Simulation summary

DFT-r2SCAN predicts that IrNb2Ta (P4_2/mmc) (remark: metallic, and in good metals electrons carry most of the heat) has an electronic thermal conductivity κe at room temperature estimated using the Wiedemann-Franz law of 30 W/m·K, a bulk/shear modulus ratio of 2.04, a speed of longitudinal sound waves of 5.43 km/s, a transverse elastic wave velocity vt of 2.95 km/s, an average sound speed v_avg of 3.30 km/s, a θD of 381 K and a κph,min of 0.95 W/m·K. DFT-r2SCAN predicts that C2SiSnV4 (P-6m2) has a real part of the dielectric constant at a wavelength of 633 nm of 3.4 and an imaginary part of the dielectric function at 633 nm of 19. r²SCAN+rVV10 shifted to the HSE06 gap predicts that Cs2TiI2Br4 (I4/mmm) has a n⊥c (λ = 589 nm) of 2.38 and a refractive index nc at 589 nm of 2.59. r²SCAN+rVV10 gives Cl6KRb2Rh (P-3m1) an n-type DOS effective mass of 4.7 m0, a NC (300 K) of 2.5e+20 cm⁻³, a splitting between the lowest and second-lowest conduction bands of 0.28 eV, a hole effective mass mp* of 8.2 m0, a m*_DOS,h of 17 m0 and a valence band effective density of states Nv at room temperature of 1.8e+21 cm⁻³. DFT-r2SCAN gives LaSnY2 (P4/mmm) an ε2 at 0.5 eV excluding the intraband (Drude) term of 64, an ε2 at 0.75 eV excluding the intraband (Drude) term of 49, an ε2 at 1 eV excluding the intraband (Drude) term of 38, an ε2 at 1.25 eV excluding the intraband (Drude) term of 21, an ε2 at 1.5 eV excluding the intraband (Drude) term of 19 and an ε2 at 2 eV excluding the intraband (Drude) term of 16. DFT-r2SCAN predicts that Cs3EuSb2O6 (P-3m1) has a valence band effective density of states Nv at room temperature of 3.5e+20 cm⁻³, an energy separation to the next valence band of the same spin of 0.10 eV and an energy distance to the opposite-spin VBM of 0.09 eV. DFT-r2SCAN gives La8Co2Ru (C2/m) a mean atoms-in-molecules (AIM) basin volume for La of 32.7 Å³, a mean atoms-in-molecules (AIM) basin volume for Co of 26.4 Å³ and a mean atoms-in-molecules (AIM) basin volume for Ru of 31.7 Å³. r²SCAN+rVV10 gives BrNRa2 (R-3m) a conduction-band effective mass of 0.25 m0. DFT-r2SCAN gives CrNi9Zn2 (P4/mmm) a Cr magnetic moment of -2.34 μB. DFT-r2SCAN gives Al3Ti2V2 (Cmmm) an electric field gradient Vzz at Ti of 2.34 ×10²¹ V/m², a Ti-site field-gradient asymmetry parameter of 0.53, a magnitude of CQ(Ti) of 14.0 MHz, a highest Ti NQR frequency of 2.91 MHz, an electric field gradient Vzz at V of -0.96 ×10²¹ V/m² and a V-site field-gradient asymmetry parameter of 0.34. DFT-r2SCAN gives AgPt6Sn (P4/mmm) an electric field gradient Vzz at Ag of 0.95 ×10²¹ V/m², an Ag-site field-gradient asymmetry parameter of 0.00, an electric field gradient Vzz at Sn of -2.20 ×10²¹ V/m² and a Sn-site field-gradient asymmetry parameter of 0.00. DFT-r2SCAN predicts that FeRh2 (P-3m1) has a formation energy per atom of -0.05 eV per atom. DFT-r2SCAN gives Ca3Al2N4 (Pnnm) a theoretical energy gap of 2.19 eV. DFT-r2SCAN gives Al7Sr2 (P-3m1) a resistivity × MFP, worst axis of 35.2 ×10⁻¹⁶ Ω m². r²SCAN+U gives Ca3CeO12Ti4 (Pm) a Ce 5d orbital occupancy per atom of 1.2, a band center ε_5d − EF of occupied Ce states of -6.01 eV, a Ce 4f orbital occupancy per atom of 1.2, a band center ε_4f − EF of occupied Ce states of -1.34 eV, a Ti 3d orbital occupancy per atom of 2.0 and a band center ε_3d − EF of occupied Ti states of -5.94 eV. DFT-r2SCAN predicts that V6NiAs (Pm-3) has a real part of the dielectric constant at a wavelength of 633 nm of -9.6 and an imaginary part of the dielectric function at 633 nm of 34. DFT-r2SCAN gives BGaHO9P2Rb (P2_1/c) a c-axis hole effective mass of 2.2 m0. DFT-r2SCAN predicts that Ca2LaO6Rh (P2_1/c) has a C44 of 43.8 GPa, a C55 of 42.3 GPa, a C66 of 58.7 GPa, a C15 of 0.8 GPa, a C25 of 24.1 GPa and a C35 of -8.2 GPa. DFT-HSE06 predicts that Bi2Ir2O7 (Fd-3m) has a theoretical energy gap of 0.00 eV. When it is measured, the band gap is 0 eV (a metal, no gap). DFT-r2SCAN gives HfNiRhPd (Pmmm) a volume per atom of 14.6 Å^3/atom. r²SCAN + SOC gives Sc2S3 (C2/c) a SOC-induced split-off energy of the valence band of 0.092 eV, a spin splitting of the valence band of 0.00 meV, a VB spin-splitting coefficient α of 0.00 eV Å, a spin splitting of the conduction band of 0.00 meV and a spin-splitting coefficient α for conduction electrons of 0.00 eV Å. r²SCAN+rVV10 predicts that C10H15AuClOP (P-1) has an Au 5d orbital occupancy per atom of 9.6, an occupied Au 5d band centre relative to the VBM of -2.16 eV, a H 1s orbital occupancy per atom of 0.6, an occupied H 1s band centre relative to the VBM of -4.73 eV, a C 2p orbital occupancy per atom of 3.0 and an occupied C 2p band centre relative to the VBM of -4.22 eV. DFT-r2SCAN gives Sr2(CO3)2Cl (C2/m) a formation energy per atom of -2.17 eV per atom. DFT-r2SCAN gives CuAu14Zn (Amm2) a mean net atomic charge of Cu from Bader analysis of 0.38 e, a mean net atomic charge of Au from Bader analysis of -0.07 e and a mean net atomic charge of Zn from Bader analysis of 0.67 e.